Computed values

compound & space group & case & functional & remark & result & experiment \\
\hline
InAlSn$_2$ & P4/mmm, #123 & - & BEEF-vdW & - & formation energy from the elements 0.11 eV per atom & - \\
WVGeSi$_3$ & Cm, #8 & - & HSE06 & - & formation energy from the elements -0.31 eV per atom & - \\
CdPb$_2$As$_2$ & R-3m, #166 & - & rVV10 & - & lowest zone-center optical phonon frequency (negative if imaginary) 38.94 cm⁻¹ & - \\
MgZn$_7$O$_8$ & P3m1, #156 & - & SevenNet-l3i5 (machine-learned potential) & - & formation energy from the elements -1.59 eV per atom & - \\
K$_2$HgSnSe$_4$ & I-42m, #121 & - & WC & - & volume per atom 27.9 Å^3/atom & volume 28.27 Å³/atom (diffraction) \\
In$_3$Al$_2$P$_3$Sb$_2$ & R3m, #160 & - & SevenNet-0 (machine-learned potential) & - & volume per atom 27.7 Å^3/atom & - \\
Y$_4$SiGeS$_2$ & I-4m2, #119 & - & PET-OMat-S (machine-learned potential) & without LO-TO splitting & highest Γ-point phonon frequency 285 cm⁻¹ & - \\
CaZnOTe & P63mc & - & PBEsol & - & bulk modulus 55 GPa & - \\
Ga4N2PAs & I-42m & - & r2SCAN+SOC & - & volume per atom 15.9 Å^3/atom & - \\
Ge$_3$C & R-3m, #166 & +0.8% biaxial strain in the (0001) plane & MACE-MPA-0 (machine-learned potential) & - & strain energy 0.756 meV atom⁻¹; average in-plane normal stress (+ tensile, − compressive) 0.887 GPa & - \\
HfIr$_5$Al$_4$ & P4/mmm, #123 & - & optB88-vdW & doubtful: it includes the strain energy of another functional's geometry & formation energy from the elements -0.98 eV per atom & - \\
CdNiC$_2$O$_6$ & R-3, #148 & -1% biaxial strain in the (0001) plane & r2SCAN+rVV10 & - & maximum site-projected spin moment 1.707 μB; strain energy 1.555 meV atom⁻¹; average in-plane normal stress (+ tensile, − compressive) -2.495 GPa & - \\
CrAgSe$_4$ & P2/m, #10 & - & HSE06 & - & magnetic moment 0.00 μB per atom & - \\
LaAu2Pt3 & Cmmm & - & r2SCAN & - & formation energy from the elements -0.69 eV per atom & - \\
Mg8Cu2AlZn & P422 & -0.5% uniaxial strain along [001] & PBEsol & - & electronic density of states near the Fermi level (within about 0.4 eV) 0.367 states/eV per atom; strain energy 0.204 meV atom⁻¹; σ (uniaxial, tension positive) -0.344 GPa & - \\
gadolinium pyrosilicate & C2/m, #12 & at 5 GPa & HSE06 & - & magnetic moment 1.27 μB per atom & - \\
Cs$_2$CdCl$_3$I & I4mm, #107 & on the lattice of Cs2PbCl3I & HISS+SOC & - & computed E$_g$^dir 4.077 eV & - \\
ilmenite-type nickel titanate & - & +1.5% uniaxial strain along [1-100] & PET-OMat-S (machine-learned potential) & not the ground state & lowest zone-center optical phonon frequency (negative if imaginary) 179.6 cm⁻¹ & - \\
Ta$_4$GeP$_3$ & C2, #5 & - & MACE-MPA-0 (machine-learned potential) & - & bulk modulus 184 GPa & - \\
SrCuZn$_2$Sn & Imm2, #44 & - & HSE06 & - & computed bandgap energy 0.00 eV & - \\
Ga$_5$Al$_2$P$_3$Sb$_4$ & R3m, #160 & -1.5% biaxial strain in the (0001) plane & PBEsol & - & volume per atom 24.3 Å^3/atom & - \\
AgInGeO$_4$ & I-4, #82 & - & PBEsol & - & formation energy from the elements -1.22 eV per atom & - \\
La$_2$Pd$_2$GeAs & P-6m2, #187 & at 1 GPa & BEEF-vdW & - & volume per atom 23.0 Å^3/atom & - \\
thortveitite-type In2Ge2O7 & C2/m & - & PBEsol & - & volume per atom 13.0 Å^3/atom & volume 12.54 Å³/atom (diffraction) \\